Simulation summary

crystal; symmetry; system; method; bulk modulus B_0 [GPa]; expt.
BaSrHgPb; F-43m; -; DFT-LDA; 35; -
HfGe7N8O4; Imm2; -; MACE-MPA-0 (machine-learned potential); 154; -
LaB2C; R-3m; -; DFT-LDA; 155; -
CrMnSe4; C2/m; -; r2SCAN+rVV10; 44; -
MnS (manganese sulfide); I-4m2; -; DFT (PBEsol); 57; MnS (alabandite, Fm-3m): bulk modulus 72 GPa (powder, isothermal, static compression)
Ta3Mo2CN4; P3m1; -; PET-OMat-S (machine-learned potential); 345; -
WCr3P6Sb2; Cm; -; SevenNet-l3i5 (machine-learned potential); 109; -
SrSc2InGe; I4mm; -; PET-OMAD-S (machine-learned potential); 48; -
PdTe2 (palladium ditelluride); Pa-3; -; r2SCAN meta-GGA; 77; PdTe2 (trigonal layered CdI2-type, P-3m1): bulk modulus 59 GPa (powder, 300 K, high-pressure XRD)
Sc3CoGa3Ge2; P-62m; -; r2SCAN meta-GGA; 107; -
NbTi2SiC4; P3m1; -; MACE-MPA-0 (machine-learned potential); 153; -
IrCu5; P4/mmm; -; PET-OMAD-S (machine-learned potential); 181; -
LiVPtHg; F-43m; -; HSE06 hybrid DFT; 147; -
Fe3PdPtNi7; Pmmm; -; EAM (force field); 162; -
TiSnS2Se2; C2/m; -; rVV10; 37; -
MgTaCo2; Fm-3m; on the lattice of MgTaRu2; DFT (PBEsol); 107; -
Mn2Ta5; I4/mmm; -; MACE-MPA-0 (machine-learned potential); 201; -
HgMgS2; R3m; -; PET-OMAD-S (machine-learned potential); 57; -
NbTa2Fe3; P4/mmm; -; DFT-LDA; 252; -
Ir3Te2; R32; -; PET-OMat-S (machine-learned potential); 144; -
MoRuCoAl9; R3; -; PET-OMat-S (machine-learned potential); 132; -
Ti2SiPTe2; P-4m2; -; HSE06+D3(BJ); 78; -
TlAsP2Se6; P21; -; MACE-MPA-0 (machine-learned potential); 8; -
RbCdCl2Br; P4/mmm; on the lattice of CsCdCl2Br; r2SCAN meta-GGA; 30; -